Calculations on SrCuFeO3 [P2/m, #10] with DFT-PBEsol yield a net spin moment of 0.50 μB per atom.
With GW (G₀W₀@LDA), we obtain for rhombohedral BaTiO3 [R3m] (-1.6% uniaxial strain along [0001]) a computed energy gap of 3.81 eV. In experiments on unstrained BaTiO3 (phase not stated), the band gap is 3.41 eV (polycrystal, thermal gap extrapolated to 0 K from high-temperature redox enthalpies, high-temperature equilibrium conductivity).
With PET-MAD-S 1.6 (machine-learned potential), we obtain for YSc4GaN6 [Cmmm, #65] (+1.6% biaxial strain in the (010) plane) an atomic volume of 11.9 Å^3/atom.
Calculations on La2FeAlO6 [Fm-3m, #225] (at 5 GPa) with vdW-DF2 yield a computed energy gap of 0.40 eV.
Calculations on Fe3Co [P4/mmm, #123] with DFT-PBEsol yield a DOS within ~0.2 eV of EF of 0.605 states/eV per atom, a mean Fermi velocity ⟨vF⟩ of 3.578 10⁵ m/s, a spin polarization near the Fermi level of 4.65 % and a maximum site-projected spin moment of 2.520 μB.
Calculations on chalcopyrite lithium indium telluride [I-42d, #122] with DFT-r2SCAN yield a stiffness matrix element C13 of 22.45 GPa, a stiffness matrix element C33 of 38.90 GPa, a stiffness matrix element C44 of 17.18 GPa, a VRH Poisson's ratio of 0.304, a polycrystalline longitudinal sound velocity of 2.987 km s⁻¹ and a polycrystalline shear wave velocity of 1.586 km s⁻¹.
Calculations on GeO2 (germanium dioxide) [I-4m2, #119] (+2% biaxial strain in the (100) plane, other dimensions held) with DFT-PBE yield a computed energy gap of 3.36 eV. As measured, unstrained GeO2 (rutile, P42/mnm) has a band gap of 4.68 eV (10 K, optical absorption).
Calculations on CuAl2CGe [P3m1, #156] with DFT-PBE yield a DOS within ~0.2 eV of EF of 0.253 states/eV per atom.
Calculations on KScHf2O6 [Amm2, #38] with DFT-HSE06 yield a computed energy gap of 5.15 eV.
With DFT-PBEsol, we obtain for ordered Ge0.125Si0.875 [I-42m, #121] (on the lattice of SnSi7) a computed minimum direct energy gap of 0.678 eV.
Calculations on cubic scandium dodecaboride with DFT-PBE yield a computed energy gap of 0.00 eV. Experiment gives ScB12 (phase not stated) a band gap of 0 eV (a metal, no gap).
Calculations on La2Ru3Fe3Si4 [P2/m] (-1.5% uniaxial strain along [010]) with DFT-PBEsol yield a DOS within ~0.4 eV of EF of 0.844 states/eV per atom, a spin polarization near the Fermi level of -42.05 %, a maximum site-projected spin moment of 1.359 μB and a longitudinal stress in uniaxial tension (+) or compression (−) of -2.286 GPa.